Computed values

When NbRu<sub>2</sub> (space group Fd-3m) is calculated with SCAN, the V/N is 15.2 Å3/atom. We ran r2SCAN+D3(BJ) on CF<sub>4</sub> phase II (pressurized to 4 GPa) and found that its V/N is 10.1 Å3/atom. Experimentally, CF4 (C2/c) at ambient pressure has a volume of 13.28 Å³/atom (diffraction).